Simulation summary

With DFT-PBEsol, we obtain for TiS [No. 186] an average Fermi velocity of 1.754 10⁵ m/s and a ΔE relative to R3̄m of 421.3 meV/atom.
With DFT (LDA), we obtain for zinc-blende CdSe [No. 216] a B0 of 59 GPa. As measured, CdSe (P63mc) has a bulk modulus of 53.2 GPa (ultrasonics).
Calculations on InSbSe₄ [No. 65] with DFT-PBE yield a formation enthalpy of -0.1 eV atom⁻¹.
With DFT-PBE, we obtain for ZrSnO4 [Cmmm] a lowest zone-center optical phonon frequency (negative if imaginary) of 128.5 cm-1 and an average high-frequency dielectric constant of 4.738.
Calculations on Zn₃As₂ [No. 137] with DFT-PBE (remark: without LO-TO splitting) yield a highest Γ-point phonon frequency of 244 cm-1. In the lab, Zn3As2 (P42/nmc) shows a highest zone-centre phonon of 254.5 cm⁻¹ (nanostructure, film, 12 K, micro-Raman).
Calculations on MgCdPbGeO₆ [No. 146] with DFT-PBE yield a theoretical Eg of 0.7 eV.
Calculations on Ga₃PAs₂ [No. 44] with SevenNet-0 (machine-learned potential) yield a formation enthalpy of -0.4 eV atom⁻¹.
With DFT-PBEsol, we obtain for Ta₃Pb [No. 223] a density of 16.65 g/cm³, a mean nearest-neighbor separation of 2.733 angstrom, a lattice parameter a of 5.309 angstrom and a mean Pb-site bond distance (CN = 12) of 2.968 angstrom.
Calculations on Zn₂HgSeTe₂ [No. 119] with DFT (r2SCAN) yield an average volume per atom of 29 Å³/atom.
With MACE-MPA-0 (machine-learned potential), we obtain for Nb5SiC6 [P31m] an average volume per atom of 13 Å³/atom.
With RPBE, we obtain for MgZnO₂ [No. 156] (uniaxial ε_[11̄00] = -1.5%, ε⊥ = 0) a theoretical smallest valence-to-conduction band gap at the same k-point of 1.762 eV. As measured, MgZnO2 (alloy, P63mc) has a band gap of 4.5 eV (film).
Calculations on CoAg [P2/m] with DFT (LDA) yield a density of states within about 0.2 eV of the Fermi energy of 1.168 states/eV per atom, a degree of spin polarisation around EF of -72.91 % and a maximum local spin moment of 1.663 μB.
With DFT (r2SCAN), we obtain for Li₅PS₄Cl₂ [No. 38] (ε_[010] = +0.75%, uniaxial) a lattice parameter a of 7.156 angstrom, a unit-cell edge length b of 10.44 angstrom, a lattice constant c of 5.928 angstrom, a density of 1.985 g/cm³, a mean nearest-neighbor separation of 2.219 angstrom and a shortest Li–X distance (X in the first shell) of 2.303 angstrom.
With PBE+D3(BJ), we obtain for body-centered cubic Rb a B0 of 3 GPa. Measurements on it find a bulk modulus of 2.6 GPa (cubic, 298 K).
With DFT-PBEsol, we obtain for Zr₄In₂BO [No. 164] (under an applied pressure of 2 GPa) a relative change in volume ΔV/V0 of -1.666 %.
With GLLB-SC, we obtain for VAsO₅ [No. 2] (under biaxial strain of +1% in the (001) plane) (remark: doubtful) a reciprocal of the direction-averaged inverse hole effective mass of 7.816 m0.
With r²SCAN+D4, we obtain for P₂O₃ [No. 227] (remark: doubtful) a reciprocal of the direction-averaged inverse hole effective mass of 4.438 m0.
With DFT-PBE, we obtain for WMoN₂ [No. 164] a density of states within about 0.2 eV of the Fermi energy of 0.447 states/eV per atom and an average Fermi velocity of 7.223 10⁵ m/s.
With DFT (r2SCAN), we obtain for a sheet of SnSSe a lattice parameter a of 3.754 angstrom, a mean nearest-neighbor separation of 2.632 angstrom, a thickness d from the bottommost to the topmost atom of 3.036 angstrom, a shortest S–X distance (X in the first shell) of 2.603 angstrom and a longest S–neighbour distance in the first coordination sphere of 2.603 angstrom.
With PET-OMAD-S+D3(BJ) (machine-learned potential), we obtain for scheelite-type HfGeO₄ (under biaxial strain of +3% in the (001) plane) an E_strain of 26.43 meV/atom and an average in-plane normal stress (+ tensile, − compressive) of 13.50 GPa.
Calculations on L12 TaRh₃ with DFT-PBEsol yield an average volume per atom of 14 Å³/atom. Measurements on TaRh3 (Pm-3m) find a volume of 14.38 Å³/atom (diffraction).
Calculations on TiZn2 [Fd-3m] (started as R32) with DFT (LDA) yield a density of states within about 0.4 eV of the Fermi energy of 0.843 states/eV per atom, a degree of spin polarisation around EF of -14.66 % and a maximum local spin moment of 0.909 μB.
Calculations on RuSi [No. 225] with DFT (r2SCAN) yield an average Fermi velocity of 3.408 10⁵ m/s and a ΔE relative to P213 of 713.0 meV/atom.
Calculations on α-GeTe with vdW-DF-cx yield a B0 of 55 GPa. Experimentally, it has a bulk modulus of 36.7 GPa (resonant ultrasound spectroscopy at room temperature).
With DFT-PBEsol, we obtain for Al₂O₃ [No. 36] (remark: without LO-TO splitting) a highest Γ-point phonon frequency of 1036 cm-1. As measured, Al2O3 (corundum, R-3c) has a highest zone-centre phonon of 751 cm⁻¹ (ceramic, Raman backscattering).
With GW (G0W0 from PBE), we obtain for SnSiGe₂O₈ [No. 2] (under biaxial strain of +1% in the (001) plane) a theoretical smallest valence-to-conduction band gap at the same k-point of 3.774 eV.
Calculations on an ultrathin sheet of TaNbMo₂Se₈ (-0.75% in-plane uniaxial strain perpendicular to the shortest lattice vector) with DFT (r2SCAN) yield an E_vac − EF of 5.6 eV.
Calculations on SiGe [No. 119] with GFN1-xTB (tight binding) yield a theoretical Eg of 0.3 eV. Measurements on Si0.5Ge0.5 (alloy, amorphous) find an optical gap of 1.43 eV (film, hydrogenated a-Si,Ge:H, about 50 at.% Ge, magnetron sputtered, Tauc plot).
Calculations on MnZnCr₄O₈ [No. 119] with DFT (r2SCAN) yield a maximum local spin moment of 4.440 μB.
Calculations on CdZnS₂ [No. 156] (under biaxial strain of +2% in the (0001) plane) with Stillinger-Weber (force field) yield an E_strain of 8.409 meV/atom and an average in-plane normal stress (+ tensile, − compressive) of 2.975 GPa.
Calculations on Sn₄Ge₄Te₉S₃ [No. 1] with HSE06@PBE yield a theoretical smallest valence-to-conduction band gap at the same k-point of 0.910 eV.
Calculations on In₄GaP₃Sb₂ [No. 160] (under biaxial strain of -1.5% in the (0001) plane) with PET-MAD-S 1.6 (machine-learned potential) yield an E_strain of 4.290 meV/atom and an average in-plane normal stress (+ tensile, − compressive) of -1.623 GPa.